TaNbC2 (space group C2) was studied in PBE, where its volume equals 12 Å³/atom.
KNiS2 (space group #15) was studied in MACE-MPA-0 (machine-learned potential) (remark: doubtful: it relaxed to a cell whose proportions differ from the given one's by over 8%), where its volume equals 24 Å³/atom.
Within PBE+D3(BJ), Al5InGa2Te3Se5 (space group #6) is found to have a volume of 27 Å³/atom.
Within SevenNet-0 (machine-learned potential), orthorhombic tungsten phosphide is found to have a volume of 15 Å³/atom. In experiments on it, the volume is 14.39 Å³/atom (diffraction).